compound & space group & case & functional & remark & result & experimental value \\
\hline
Pd$_{2}$Ni(100) & I4/mmm, tetragonal & 5.4 Å film & r²SCAN & - & electron work function 4.64 eV & - \\
BaLa$_{5}$Sb$_{6}$ & C2/m, monoclinic & - & GGA-PBEsol & - & near-Fermi-level density of states (DOS, window half-width ≈ 0.4 eV) 0.509 states/eV per atom & - \\
H6AsNO4 & I-42d & W substituting for As, 1 in 4 & AM05 & doubtful: it includes the strain energy of another functional's geometry & energy of substitution -1.92 eV & - \\
NiAg$_{8}$ & I4/mmm, tetragonal & - & GGA-PBEsol & without LO-TO splitting & ω$_{max}$(Γ) 176 cm-1 & - \\
Ge$_{3}$Si$_{3}$N$_{8}$ & Cc, monoclinic & - & MACE-MPA-0 (machine-learned potential) & - & compression modulus 183 GPa & - \\
Ti$_{2}$Ru$_{4}$PtAl$_{3}$(11$\bar{2}$0) & R3m, rhombohedral & 6.4 Å film & vdW-DF2 & doubtful: it includes the strain energy of another functional's geometry & surface energy γ 1.80 J/m^2 & - \\
Sc$_{7}$NiI$_{12}$ & R$\bar{3}$, rhombohedral & - & GGA-PBEsol & doubtful: the moment doesn't fit the electron count, so bands are partly filled on this k-mesh & theoretical widest gap in the density of states around E$_{F}$ 0.253 eV; theoretical gap between the highest occupied and lowest unoccupied levels 0.000 eV & - \\
Ti$_{3}$Ni$_{3}$Ge$_{2}$Si & P$\bar{6}$2m, hexagonal & neutral germanium vacancy, 27-atom cell, from the pure elements & MACE-MPA-0 (machine-learned potential) & - & ΔE$_{f}$ 3.06 eV & - \\
CsRbMn$_{2}$Br$_{6}$ & P$\bar{6}$m2, hexagonal & - & r²SCAN & not the ground state & V/N 32.6 Å^3/atom & - \\
Ca$_{2}$ZrSnS$_{6}$(010) & P2$_{1}$/c, monoclinic & 7.0 Å film & PBE0@PBE & - & theoretical minimum direct band gap 2.955 eV & - \\
Ti$_{3}$Se$_{4}$(110) & C2/m, monoclinic & 13.3 Å film & r²SCAN & - & surface energy γ 0.75 J/m^2 & - \\
Bi$_{2}$Sb$_{4}$SeTe$_{8}$ & - & nanosheet & r²SCAN & - & lattice parameter a 4.303 Å; cell length b 11.40 Å; thickness t measured between outermost atomic centres 7.508 Å & - \\
face-centered cubic Co & - & - & HSE & - & net μ$_{spin}$ per cell 50.86 μB; largest local magnetic moment (spin contribution) 1.989 μB & Co (cubic close-packed (fcc), nanocrystalline, Fm-3m): ordered moment 1.8 μB (film, 21.6 nm, for Co, 300 K, SQUID magnetometry) \\
Rb$_{3}$FeO$_{3}$ & C2/m, monoclinic & nickel-on-iron substitution, 1 in 4 & r²SCAN & - & energy of substitution 1.96 eV & - \\
CaZnSn & - & (001) thin film, about 8 Å thick (on the ordered crystal's own axes), with La for the outermost Ca & r²SCAN & doubtful & electron work function 2.40 eV & - \\
Al & - & (0001) thin film, about 14 Å thick, with Ti for the outermost Al & GGA-PBEsol & - & electron work function 4.55 eV & - \\